C2 K2 Pt1 in P-3m1, trigonal
functional: DFT (PBEsol)
atomic volume: 23 Å³/atom

Cd1 Mg2 O4 Zn1 in Cm, monoclinic
functional: DFT (PBEsol)
atomic volume: 10 Å³/atom

Cd3 Mg1 O6 Sn2 in P4mm, tetragonal
functional: rVV10
atomic volume: 17 Å³/atom

ordered Ga0.25Sc0.75N in P-6m2, hexagonal
functional: DFT (PBE)
atomic volume: 13 Å³/atom

O2 Ti1 in P6222, hexagonal, biaxially strained by -3% in the (11-20) plane
functional: SevenNet-0 (machine-learned potential)
atomic volume: 20 Å³/atom
observed: unstrained O2 Ti1 (P42/mnm): volume = 10.41 Å³/atom (diffraction)

Ba2 O9 Sr1 Ti3 in Cmmm, orthorhombic, at 5 GPa
functional: DFT (PBE)
atomic volume: 13 Å³/atom

AgAlZr2O6 in Pmm2, at 5 GPa
functional: MACE-MPA-0 (machine-learned potential)
atomic volume: 13 Å³/atom

Cr2 Mo5 in Fmmm, orthorhombic, biaxially strained by +2% in the (001) plane
functional: MACE-MPA-0 (machine-learned potential)
atomic volume: 15 Å³/atom

ordered HgSe0.8Te0.2 in I-4m2, tetragonal
functional: DFT (PBE)
atomic volume: 32 Å³/atom

ordered FeSe0.75Te0.25 in Pmm2, orthorhombic, biaxially strained by +1% in the (001) plane
functional: SevenNet-l3i5 (machine-learned potential)
atomic volume: 16 Å³/atom

O4 Sc1 Ta1 in P21, monoclinic, ε_[100] = +1%, uniaxial
functional: PET-MAD-S 1.6 (machine-learned potential)
atomic volume: 11 Å³/atom

Hg5 Sn1 in R32, rhombohedral, ε_[0001] = -1.5%, uniaxial
functional: DFT (PBE)
atomic volume: 27 Å³/atom

Cd3ZnS4 in P-43m, -1% biaxial strain in the (001) plane
functional: Stillinger-Weber (force field)
atomic volume: 23 Å³/atom

Cd3 Se2 Te2 Zn1 in P3m1, trigonal, ε_[0001] = -1.5%, uniaxial
functional: SevenNet-0 (machine-learned potential)
atomic volume: 31 Å³/atom

Ga3AlP3As in Cm, +1.5% biaxial strain in the (001) plane
functional: PET-OMat-S (machine-learned potential)
atomic volume: 22 Å³/atom

B2 RuAl in Pm-3m
functional: PET-OMat-S (machine-learned potential)
atomic volume: 14 Å³/atom
observed: volume = 13.39 Å³/atom (diffraction)

Ba1 Co1 F4 in Cmc21, orthorhombic, biaxially strained by -0.5% in the (001) plane
functional: MACE-MPA-0 (machine-learned potential)
atomic volume: 16 Å³/atom
observed: unstrained Ba1 Co1 F4 (Cmc21): volume = 15.11 Å³/atom (296 K, diffraction)

Na2 S2 Zn1 in P21/c, monoclinic
functional: DFT (PBE)
atomic volume: 22 Å³/atom

ordered ZnSe0.5Te0.5 in Pmn21, orthorhombic
functional: PBE+D3(BJ)
atomic volume: 26 Å³/atom

Hf2TiO6 in I4/mmm, at 4 GPa
functional: DFT (PBEsol)
atomic volume: 10 Å³/atom

As1 Ga1
functional: GFN1-xTB (tight binding)
atomic volume: 24 Å³/atom
observed: volume = 22.59 Å³/atom (diffraction)

Al4 Mo2 Ni1 Rh1 in R-3m, rhombohedral, at 12 GPa
functional: DFT (r2SCAN)
atomic volume: 13 Å³/atom

Al1 Au1 Ga2 P4 in Pm, monoclinic
functional: PET-OMat-S (machine-learned potential)
atomic volume: 21 Å³/atom

stishovite (SiO2)
functional: DFT-LDA
atomic volume: 8 Å³/atom
observed: volume = 7.79 Å³/atom (diffraction)